Calculated properties

FeH₅LiTh [Imm2] was studied in HSE06, where its theoretical min. direct gap equals 1.23 eV.
Within PBE force theorem, mean field, Mn$_{3}$FeSb$_{4}$ [Cmce] (transition: Curie) is found to have a Curie temperature T$_{C}$ in the mean-field approximation (force theorem) of 559 K.
Within r2SCAN+rVV10, PbCuO2 [Imma] is found to have a largest altermagnetic band splitting of 0.22 eV, a mean altermagnetic band splitting of 0.040 eV and a stabilization energy of the best altermagnetic state over the best non-altermagnetic state of 14.2 meV per magnetic atom.
Sr2Eu2Sb2O [I4/mmm] was studied in the Hubbard-I limit (on PBEsol, with multiplets scaled to measurement), where its valence of the f ion in the Hubbard-I limit equals 2.
Within r²SCAN, PtCuGa [Pnma] is found to have an average volume per atom of 13.8 Å³ per atom.
Within r2SCAN+rVV10, spinel ZnSc$_{2}$S$_{4}$ is found to have a ρ$_{calc}$ of 3.30 g/cc, an energy relative to competing phases of 2 meV per atom and a cohesive energy E$_{c}$ of 5.06 eV atom⁻¹.
Within r²SCAN, SrCaN2 [C2/m] is found to have a maximum atomic magnetic moment μ$_{max}$ of 0.27 μ_B, a saturation magnetization of 0.00 T and an energy of the lowest non-ferromagnetic order relative to the ferromagnetic state of -61 meV per magnetic atom.
MnScTiO$_{4}$ [C2/c] (double counting: following, kelvin: 600) was studied in PBEsol+DMFT at 600 K, paramagnetic, where its paramagnetic DFT+DMFT gap equals 0.5 eV, its maximum persistent local magnetic moment along one axis in the paramagnetic state (DMFT) equals 4.8 μ_B and its largest single-axis instantaneous local moment from dynamical mean-field theory equals 4.85 μ_B.
In the lab, ZrOS (P213) shows a volume of 15.40 Å³/atom (diffraction). Within r²SCAN, cubic ZrOS is found to have an average volume per atom of 15.6 Å³ per atom.
Within r²SCAN, TmPt$_{2}$Sn [P6$_{3}$/mmc] is found to have an E$_{form}$ of -1.10 eV atom⁻¹.
LuTaO$_{4}$ [I4$_{1}$/a] was studied in r2SCAN+rVV10, where its E$_{form}$ equals -3.57 eV atom⁻¹.
Within GGA-PBE, SrBeSi$_{2}$N$_{4}$ [P-62c] is found to have a total magnetic moment per atom of 0.00 μB/atom.